According to PBE+D3(BJ), TaMo2SnS8 (P-6m2) has a formation enthalpy of -0.80 eV/atom.

At the r2SCAN+D3(BJ)-ATM level, YSc$_2$F$_9$ (P-3m1) shows a ⟨ε$_∞$⟩ of 2.027, a mean long-wavelength refractive index of 1.424 and an optical anisotropy Δn (n$_e$ − n$_o$) of 0.000.

At the PET-OMat-S (machine-learned potential) level, ordered In$_{0.5}$Al$_{0.5}$Sb (11-20) (P3m1) (4.5 Å thick film) shows an E$_{surf}$ of 0.34 J/m2.

In experiments on ScNbO4 (monoclinic wolframite-type, P2/c), the band gap is 4.8 eV (powder, UV-vis diffuse reflectance). At the DFT-r2SCAN level, scandium orthoniobate (I4$_1$/a) shows a calculated direct band gap of 3.971 eV.

According to PBE0@PBE, a sheet of WMoS4 (Cm) (1 layer) has a VBM depth below vacuum of 6.39 eV.

At the PET-MAD-S 1.6 (machine-learned potential) level, the (0001) surface of BaPb3 (R-3m) (5.7 Å film) shows an E$_{surf}$ of 0.28 J/m2.

At the DFT-PBEsol level, B$_6$N$_3$As$_2$P (10-10) (P31m) (8.9 Å thick film) shows a VBM depth below vacuum of 4.54 eV.

According to DFT-r2SCAN, tantalum(V) oxide (110) (Cmmm) (11.0 Å thick film) (remark: doubtful: it includes the strain energy of another functional's geometry) has an E$_{surf}$ of 0.73 J/m2.

According to DFT (LDA), 2H-aluminium phosphide (11-20) (3.9 Å thick film) has a VBM depth below vacuum of 6.16 eV.

According to PET-OMat-S (machine-learned potential), a neutral Ga vacancy in zinc-blende GaP (F-43m) (32-atom cell, Ga-rich) has a defect formation enthalpy ΔH$_f$ of 4.29 eV.

According to DFT-PBE, the (111) surface of bcc Fe (Im-3m) (4.9 Å film) has a total magnetic moment per atom of 2.69 μB/atom.

According to DFT-PBE, In$_3$Al$_3$SbP$_2$As$_3$ (P31m) has an electron effective mass m* of 0.06 mₑ.